Simulation summary

Compound  Symmetry  Case  Method  Theoretical band-gap energy [eV]  expt.
CsAcS2  R-3m  (11-20) facet, film thickness 8.9 Å  HSE06  3.20  -
Ga5AlN3Sb3  Cm  (010) facet, film thickness 16.7 Å  HSE06  1.15  -
V9Te8  P1  -  r²SCAN  0.00  -
Mg2Si  Fm-3m  (311) surface, 22.9 Å film  N12  0.00  bulk Mg2Si (cubic, Fm-3m): band gap 0.77 eV
1T-palladium diselenide  -  (11-20) facet, film thickness 3.8 Å  r2SCAN+rVV10  0.00  bulk PdSe2 (layered pentagonal, Pbca): band gap 0.5 eV (optical transmission and reflection)
CaNi4Si2  P42/mnm  -  PBEsol  0.00  -
Zr3PtNi2Zn3  P-62m  (10-10) facet, film thickness 6.0 Å  HSE06  0.00  -
pyrite-type CdSe2  Pa-3  -  WC  0.53  -